Calculated properties

At the r²SCAN level, Sc3MgN (Pm-3m) shows a volume of 18.4 Å³ per atom. At the r2SCAN+rVV10 level, Sr7Pt4Ag2Sb6Cl2 (R-3m) shows a volume of 27.1 Å³ per atom. At the r2SCAN+rVV10 level, cadmium hydroxide fluoride (P-3m1) shows a volume of 11.3 Å³ per atom. According to r²SCAN, Li11B12C12 (P-31m) has a volume of 7.8 Å³ per atom. At the r2SCAN+rVV10 level, K9Sb3H5Br (P1) shows a volume of 29.1 Å³ per atom. According to r²SCAN, GeW2AsSe4 (P-6) has a volume of 23.3 Å³ per atom. According to r2SCANh, RbHfAsSe (P21/m) has a volume of 27.2 Å³ per atom. At the HSE level, Ga23Si2As12P11 (P3m1) shows a volume of 21.7 Å³ per atom. According to r2SCAN+rVV10, RuTeS (P21/c) has a volume of 19.0 Å³ per atom. At the r²SCAN level, MoMn7As4 (P4mm) shows a volume of 15.1 Å³ per atom. According to HSE, BaSrBe4N4 (P4/nbm) has a volume of 12.5 Å³ per atom. At the r2SCAN+U level, NiRh3SbO8 (R-3m) shows a volume of 11.7 Å³ per atom. According to r2SCAN+U, LiBa15GdNi15O32 (P1) has a volume of 15.5 Å³ per atom. According to r²SCAN, ScW6O12 (R-3) has a volume of 12.2 Å³ per atom. According to r²SCAN, Ca17CuMo5ReO36 (P1) has a volume of 13.8 Å³ per atom. According to r²SCAN, cubic cadmium difluoride has a volume of 13.0 Å³ per atom. As measured, CdF2 (Fm-3m) has a volume of 13.03 Å³/atom (diffraction). According to r2SCAN+rVV10, CaCoSc2SbI4 (R3m) has a volume of 31.0 Å³ per atom. According to r2SCAN+rVV10, Si2Te2SeS (C2) has a volume of 29.0 Å³ per atom. At the r2SCAN+U level, NaMn2FeO6 (P6_3/mcm) shows a volume of 12.6 Å³ per atom. At the HSE level, ordered In0.5Al0.5I2 (I-4) shows a volume of 51.5 Å³ per atom. At the r2SCANh level, lithium iron dioxide (Fd-3m) shows a volume of 9.0 Å³ per atom. According to r²SCAN, MgZrN2 (I4_1/amd) has a volume of 11.4 Å³ per atom. At the r2SCAN+rVV10 level, RaHfTe3 (Pnma) shows a volume of 35.1 Å³ per atom. At the r2SCAN+rVV10 level, ordered GeTe0.5Se1.5 (C2) shows a volume of 28.9 Å³ per atom. At the r2SCAN+rVV10 level, Ga10SbP9 (Cm) shows a volume of 20.8 Å³ per atom. According to r2SCAN+rVV10, Zr6TaIn3C6Bi2 (P-3m1) has a volume of 17.7 Å³ per atom. At the r²SCAN level, Sc2Nb2F13 (P1) shows a volume of 14.6 Å³ per atom. At the GGA-PBEsol level, Th3UC4 (Cmmm) shows a volume of 17.3 Å³ per atom. According to r²SCAN, Gd2Ni2O7 (Fd-3m) has a volume of 11.1 Å³ per atom. At the r²SCAN level, CuCr2Cl6 (Cm) shows a volume of 21.6 Å³ per atom. At the r²SCAN level, BiSc(BO3)2 (R-3) shows a volume of 11.4 Å³ per atom. At the r²SCAN level, Li2TeO4 (P4122) shows a volume of 10.8 Å³ per atom. Experiment gives Li2TeO4 (P4122) a volume of 10.82 Å³/atom (diffraction).